Formula & Symmetry & System & Theory & Remark & Result & measured \\
\hline
BaNb3O6 & No. 160 & -1% [0001] uniaxial strain & DFT-PBEsol & - & volume 12 Å³/atom & unstrained BaNb3O6 (R3m): volume = 13.19 Å³/atom (diffraction) \\
TiCo6Ge6 & P6/mmm & - & DFT-PBE & - & net magnetic moment 0.0 μB/atom & - \\
NbP & No. 109 & biaxial ε∥ = -2.4%, (100) plane & DFT (LDA) & - & energy relative to the unstrained cell 18.96 meV/atom; mean in-plane stress, positive in tension -8.415 GPa & - \\
WNbSe2Te2 & P-6m2 & - & DFT (LDA) & - & calculated band gap 0.0 eV & - \\
CoNiSi4 & No. 166 & -1.5% [0001] uniaxial strain & DFT-PBEsol & - & volume 13 Å³/atom & - \\
ordered Sn0.75Si0.25 & No. 187 & - & PET-MAD-S 1.6 (machine-learned potential) & - & volume 31 Å³/atom & - \\
FeAsO3 & R3m & - & SevenNet-l3i5 (machine-learned potential) & not the ground state & volume 13 Å³/atom & - \\
Si5CGe4 & No. 119 & biaxial ε∥ = +2%, (001) plane & DFT-PBE & doubtful & density of states within about 0.2 eV of the Fermi level 0.070 states/eV per atom & - \\
Si-I & - & - & rev-vdW-DF2 & - & Poisson's ratio (Hill average) 0.206; Vickers hardness (empirical estimate) 9.832 GPa; longitudinal speed of sound in a polycrystal 8.748 km/s; transverse speed of sound in a polycrystal 5.325 km/s; elastic Debye temperature 641.9 K & Poisson's ratio = 0.28 (diamond cubic, 300 K, (100) orientation), microindentation hardness = 1150 kgf/mm², or 11.28 GPa, longitudinal speed of sound = 9.2 km/s, transverse speed of sound = 5.344 km/s (cubic, 0 K), Debye temperature = 647 K (diamond, 0 K) \\
Nb2V2WMo & C2/m & on the lattice of Zr2V2WMo & DFT-r2SCAN & - & density of states within about 0.2 eV of the Fermi level 0.478 states/eV per atom & - \\
CrF3 & No. 167 & +3.6% biaxial strain in (0001), no Poisson relaxation & DFT-PBE & - & net magnetic moment 0.8 μB/atom & - \\
FePtNi6 & No. 25 & biaxial ε∥ = +1%, (010) plane & DFT-PBEsol & - & density of states within about 0.2 eV of the Fermi level 1.270 states/eV per atom; spin polarisation near the Fermi level -69.88 %; largest spin moment on one atom 2.881 μB; energy relative to the unstrained cell 2.407 meV/atom; mean in-plane stress, positive in tension 3.668 GPa & - \\
Y2FeCo3B4 & No. 21 & +3.6% [001] uniaxial strain & DFT-r2SCAN & - & volume 12 Å³/atom & - \\
BaAl2HfO6 & No. 155 & - & DFT-PBEsol & - & calculated band gap 3.1 eV & - \\
TiO2 & No. 227 & biaxial ε∥ = -2.25%, (110) plane & DFT-PBEsol & - & mean electron effective mass 0.92 m_e & unstrained TiO2 (anatase, I41/amd): electron mass = 1 m_e (approximate) \\
Sc4C3N & Pm-3m & - & DFT (LDA) & - & bulk modulus 186 GPa & - \\